formula, space group, system, measured, method, remark, result
Mg5STe4, I-4m2, -, -, r²SCAN, -, hole effective mass (harmonic mean over directions) 0.530 m_e; modulus of rigidity (Hill average) 14.73 GPa; VRH Young's modulus 39.48 GPa; elastic stiffness c11 66.81 GPa; elastic stiffness c12 24.68 GPa
Hg2Ge2P3Bi, #5, -, -, HSEsol, -, atomic volume 24 Å³/atom
Tl2CdZnF6, P4/mmm, at 2 GPa, -, r²SCAN, -, atomic volume 15 Å³/atom
BNbO4, #82, -, -, PET-OMat-S (machine-learned potential), -, modulus of rigidity (Hill average) 34.59 GPa; VRH Young's modulus 92.46 GPa; elastic stiffness c11 146.1 GPa; elastic stiffness c12 54.28 GPa; elastic stiffness c13 79.24 GPa; elastic stiffness c33 130.6 GPa
Cs3RbTe2, #115, 0.5 GPa, -, r²SCAN, without LO-TO splitting, highest optical phonon frequency at Γ 86 cm^-1
YZrP2, #166, -, -, LDA, -, electronic DOS in a window of about ±0.2 eV centered on the Fermi energy 0.382 states/eV per atom; ⟨vF⟩ 6.287 10⁵ m/s
SnGeTiO6, P312, on the lattice of SnGeSiO6, -, HSE06, -, theoretical band gap 4.7 eV
Ti3VRu4, #229, -, -, r²SCAN, -, theoretical band gap 0.0 eV
Mg5ZnSe6, #8, -, -, HSE06, -, hole effective mass (harmonic mean over directions) 0.521 m_e; formation energy referenced to the R3m phases of MgSe and ZnSe 6.428 meV per atom
In2O3, #194, 2 GPa, In2O3 (R-3c) at ambient pressure: volume 12.61 Å³/atom (diffraction), LC-ωPBE+SOC, -, atomic volume 13 Å³/atom
AgSnSb, #216, +1.5% [001] uniaxial strain, -, HSE06, -, atomic volume 26 Å³/atom
ScPS2, #8, -, -, GGA-PBEsol, doubtful, static dielectric constant 13
ZnTe, #181, -1.2% (11-20) biaxial strain, -, HSE06, -, ε⊥ (normal to the (11-20) plane) 0.953 %
Y2MoNbSi2, #115, -, -, r²SCAN, doubtful: two programs disagree under PBEsol, total magnetic moment per atom 0.2 Bohr magnetons per atom
CoNiB2, #38, -, -, HSE06, -, atomic volume 8 Å³/atom
WCuAl, #151, -, -, HSE06, without LO-TO splitting, highest optical phonon frequency at Γ 362 cm^-1
IrRh2Al3, #65, -, -, GGA-PBEsol, -, wavenumber of the lowest-lying optical phonon at the Brillouin zone centre (negative if imaginary) 120.7 cm^-1; λ 0.113; electron MFP at 300 K 56.83 nm
Sr2AlTaO6, #123, -, -, AM05, -, theoretical Eg^dir 1.679 eV
Ti6Se5O, #189, -, -, MACE-MPA-0 (machine-learned potential), doubtful: the cell and its end members may not have kept one structure, formation energy referenced to the P-6m2 phases of TiO and TiSe 143.3 meV per atom
Sc3Au2Zn, #123, -, -, LDA, -, formation energy per atom -0.7 eV per atom
In2Sb2S3Se3, #160, +2% (0001) biaxial strain, -, vdW-DF-cx, -, theoretical Eg^dir 1.153 eV
Ta2Sn, P63/mmc, -, -, HSEsol+SOC, -, atomic volume 18 Å³/atom
NbRhCo2, #123, -, -, HSE06, -, formation energy per atom 0.0 eV per atom
Ba3W2O9, #166, -, Ba3W2O9 (R-3c): volume 14.77 Å³/atom (diffraction), r²SCAN, -, atomic volume 14 Å³/atom